{"formula": "W3SnS6Se2", "sg": "P3m1", "xc": "r2SCAN+D3(BJ)-ATM+SOC", "remark": "doubtful: it includes the strain energy of another functional's geometry", "formation energy [eV per atom]": -0.63}
{"formula": "rhombohedral SnGe4SSe4", "sg": "R3m", "xc": "PBEsol", "formation energy [eV per atom]": -0.29}
{"formula": "tetragonal Ti2Si2TeSe", "sg": "P4mm", "xc": "PBEsol", "volume [Å³ per atom]": 17.3}
{"formula": "tetragonal magnesium germanium nitride (MgGeN2)", "sg": "I-42d", "xc": "r2SCAN", "elastic constant C33 [GPa]": 194.3, "elastic constant C44 [GPa]": 147.1, "highest zone-centre vibration of the computed cell [cm⁻¹]": 753.2, "Poisson's ratio (Hill average)": 0.274, "longitudinal speed of sound in a polycrystal [km/s]": 7.974, "transverse speed of sound in a polycrystal [km/s]": 4.453}
{"formula": "monoclinic Na3EuBi2S6", "sg": "C2/m", "xc": "PET-OMat-S (machine-learned potential)", "transverse speed of sound in a polycrystal [km/s]": 2.211, "elastic Debye temperature [K]": 252.0}
{"formula": "trigonal La4Y2O9", "sg": "P3m1", "xc": "PBEsol", "long-wavelength refractive index (mean over directions)": 2.188, "birefringence (extraordinary less ordinary index)": -0.030}
{"formula": "trigonal Hg5ZnSe2Te4", "sg": "P3m1", "xc": "r2SCAN", "density [g/cm³]": 7.436, "mean distance to the nearest neighbour [Å]": 2.712, "lattice constant a [Å]": 4.503, "mean distance from the Hg site to its 4 nearest neighbours [Å]": 2.773}
{"formula": "monoclinic Pb2Ti3O8", "sg": "C2/m", "case": "under biaxial strain of +1.5% in the (010) plane, other dimensions fixed", "xc": "SCAN0", "calculated smallest direct gap [eV]": 4.187}
{"formula": "zinc oxide (ZnO)", "case": "+1% [1-100] uniaxial strain", "experiment": "unstrained ZnO (P63mc): a = 3.25, c = 5.21 Å; unstrained ZnO (hexagonal (6mm), P63mc): density 5.68 g/cm³ (single crystal)", "xc": "r2SCAN", "lattice constant a [Å]": 3.256, "lattice constant c [Å]": 5.197, "density [g/cm³]": 5.707, "mean distance to the nearest neighbour [Å]": 1.972, "shortest distance from Zn to its first shell of neighbours [Å]": 1.972, "longest distance from Zn to its first shell of neighbours [Å]": 1.980}
{"formula": "tetragonal Na2BiOF5", "sg": "I4mm", "xc": "SevenNet-0 (machine-learned potential)", "volume [Å³ per atom]": 18.2}
{"formula": "trigonal Nb2Ta4Mo3", "sg": "P-3m1", "xc": "r2SCAN", "formation energy [eV per atom]": -0.09}
{"formula": "Sn2CN4", "sg": "Aea2", "case": "+2.4% uniaxial strain along [001], other dimensions held", "xc": "DD-RSH-CAM", "calculated smallest direct gap [eV]": 3.798}
{"formula": "orthorhombic Pt5Au", "sg": "Cmmm", "xc": "BLYP", "density of states within about 0.2 eV of the Fermi level [states/eV per atom]": 1.567}
{"formula": "SnTi2S2Se4", "sg": "C2", "xc": "r2SCAN+D3(BJ)", "density [g/cm³]": 4.832, "mean distance to the nearest neighbour [Å]": 2.506, "lattice constant a [Å]": 6.210, "lattice constant b [Å]": 10.96, "lattice constant c [Å]": 6.006, "β of the conventional cell [°]": 90.44}
{"formula": "anatase-type SnO2", "sg": "I41/amd", "experiment": "SnO2 (P42/mnm): volume 11.92 Å³/atom (diffraction)", "xc": "HSE06", "volume [Å³ per atom]": 13.5}
{"formula": "KIrSe2", "sg": "P-3m1", "xc": "PBEsol", "volume [Å³ per atom]": 22.7}
{"formula": "tetragonal Ta2W2Nb", "sg": "I4mm", "xc": "optB86b-vdW", "formation energy [eV per atom]": -0.08}
{"formula": "VMoSi2", "sg": "Pmm2", "xc": "WC", "density of states within about 0.2 eV of the Fermi level [states/eV per atom]": 0.668, "mean Fermi velocity [10⁵ m/s]": 3.757}
{"formula": "triclinic Ag2In2SeSTe2", "sg": "P1", "xc": "PBEsol", "bulk modulus [GPa]": 50}
{"formula": "tetragonal CaGa4", "sg": "I4/mmm", "case": "constrained to the BaGa4 lattice", "xc": "vdW-DF", "density of states within about 0.2 eV of the Fermi level [states/eV per atom]": 0.391}
{"formula": "tetragonal Sc2RuIn", "sg": "P4/mmm", "case": "P = 1 GPa", "experiment": "Sc2RuIn (P4/mmm) at ambient pressure: volume 19.23 Å³/atom (293 K, diffraction)", "xc": "r2SCAN", "volume [Å³ per atom]": 19.2}
{"formula": "ZrGeS3Se", "sg": "Cmc21", "xc": "rVV10", "calculated band gap [eV]": 0.62}
{"formula": "rhombohedral Ga7Sb5As2", "sg": "R3m", "case": "P = 2 GPa", "xc": "PBE0+SOC", "calculated band gap [eV]": 0.65}
{"formula": "cubic cadmium sulfide", "sg": "F-43m", "case": "-2% [001] uniaxial strain", "experiment": "unstrained CdS (P63mc): thermal conductivity 0.2 W/(cm K) (300 K); unstrained CdS (greenockite, P63mc): thermal conductivity 14 W/(m K) (in the basal plane); unstrained CdS (wurtzite, P63mc): thermal conductivity 0.2 W/(cm K) (along c)", "xc": "PET-OMAD-S (machine-learned potential)", "mean lattice thermal conductivity at 300 K [W/(m K)]": 16.46, "lattice thermal conductivity across the c axis at 300 K [W/(m K)]": 16.70, "lattice thermal conductivity along the c axis at 300 K [W/(m K)]": 15.99, "mean lattice thermal conductivity at 300 K with a single isotope of each element [W/(m K)]": 17.39}